Simulation summary

## Ba$_{2}$YInSe$_{5}$ (#36)
vdW-DF3-opt2 results
calculated smallest valence-to-conduction band separation at the same k-point: 1.00 eV
measured: band gap 2.31 eV (powder, diffuse reflectance)

## RbBiGeS$_{4}$ (#14)
HSEsol results
calculated smallest valence-to-conduction band separation at the same k-point: 2.80 eV

## Ba2TiGe2O8 (Cmm2)
revPBE+D3 results
calculated smallest valence-to-conduction band separation at the same k-point: 3.98 eV

## Na2WO4 (Fd-3m)
DFT (PBEsol) results
calculated smallest valence-to-conduction band separation at the same k-point: 4.96 eV

## Ba$_{2}$ZnSi$_{2}$O$_{7}$ (#15)
r²SCANh results
calculated smallest valence-to-conduction band separation at the same k-point: 5.83 eV

## zinc blende CuCl, structure relaxed at the r²SCAN level
LC-ωPBE results
calculated smallest valence-to-conduction band separation at the same k-point: 7.57 eV
measured: band gap 3.4 eV (sphalerite, 4.2 K, direct)

## rock salt RbBr
HSE06+D3 results
calculated smallest valence-to-conduction band separation at the same k-point: 5.61 eV
measured: band gap 7.4 eV (rocksalt)

## Rb$_{4}$Ge(P$_{2}$Se$_{6}$)$_{2}$ (#29)
PBE+D3 results
calculated smallest valence-to-conduction band separation at the same k-point: 1.28 eV

## tetragonal scheelite BiVO$_{4}$
r²SCAN+D4 results
calculated smallest valence-to-conduction band separation at the same k-point: 2.47 eV

## alpha-K$_{2}$Hg$_{3}$Sn$_{2}$S$_{8}$
B3LYP results
calculated smallest valence-to-conduction band separation at the same k-point: 3.02 eV

## demicheleite-(Br) (BiSBr)
SCAN results
calculated smallest valence-to-conduction band separation at the same k-point: 2.19 eV
measured: BiSBr (Pnma): smallest direct gap 2.03 eV (film, photothermal deflection spectroscopy)

## anti-La2O3-type Mg$_{3}$Sb$_{2}$, structure from r2SCAN with the rVV10 vdW correction
CAM-B3LYP results
calculated smallest valence-to-conduction band separation at the same k-point: 4.19 eV

## cubic Cs$_{2}$SnBr$_{6}$, structure from r2SCAN with the rVV10 vdW correction
r²SCANh results
calculated smallest valence-to-conduction band separation at the same k-point: 2.32 eV